PBEsol run on B2 ErZn, uniaxial strain ∥ [110]: -1% finished: density ρ = 9.014 g/cm3, average nearest-neighbour interatomic distance = 3.021 angstrom, smallest first-neighbour distance of erbium = 3.021 angstrom, distance from Er to its farthest first-shell neighbor = 3.040 angstrom, mean strain normal to the load axis = 0.216 %
PBEsol run on Sr₂HfZrO₆ (space group P4/mmm) finished: density ρ = 6.447 g/cm3, average nearest-neighbour interatomic distance = 2.223 angstrom, a-axis length = 5.819 angstrom, lattice parameter c = 4.114 angstrom, mean Zr-site bond distance (CN = 6) = 2.064 angstrom
r2SCAN run on Al₂PAs (space group Cm) finished: density ρ = 3.067 g/cm3, average nearest-neighbour interatomic distance = 2.399 angstrom, a-axis length = 17.16 angstrom, unit-cell parameter b = 3.942 angstrom, lattice parameter c = 7.886 angstrom, angle β between the conventional lattice vectors a and c = 103.3 °
PBEsol run on germanium nitride (Ge₃N₄) (space group I4̄3d) finished: density ρ = 5.766 g/cm3, average nearest-neighbour interatomic distance = 1.848 angstrom, a-axis length = 6.808 angstrom, mean Ge-site bond distance (CN = 4) = 1.848 angstrom [experiment: Ge3N4 (hexagonal): density = 5.25 g/cm³ (powder, 298 K)]
PBEsol run on hexagonal lithium phosphide finished: density ρ = 1.500 g/cm3, a-axis length = 4.201 angstrom [experiment: density = 1.43 g/cm³ (Na3As type, 298 K), a = 4.254 Å (293 K, powder X-ray diffraction)]
PBEsol run on B2 RuAl (space group Pm-3m) finished: density ρ = 8.062 g/cm3, average nearest-neighbour interatomic distance = 2.578 angstrom, a-axis length = 2.977 angstrom, mean Ru-site bond distance (CN = 8) = 2.578 angstrom [experiment: density = 7.87 g/cm³ (CsCl type (B2), theoretical density), a = 2.992 Å (diffraction)]
PBEsol run on L12 PtFe₃ (space group Pm3̄m) finished: density ρ = 12.15 g/cm3, average nearest-neighbour interatomic distance = 2.597 angstrom, a-axis length = 3.673 angstrom, mean Fe-site bond distance (CN = 12) = 2.597 angstrom [experiment: a = 3.73 Å (L1_2 cubic)]
PBEsol run on Pr₂TiCoO₆ (space group Fm3̄m) finished: density ρ = 7.336 g/cm3, average nearest-neighbour interatomic distance = 2.045 angstrom, a-axis length = 7.599 angstrom, mean Pr-site bond distance (CN = 12) = 2.687 angstrom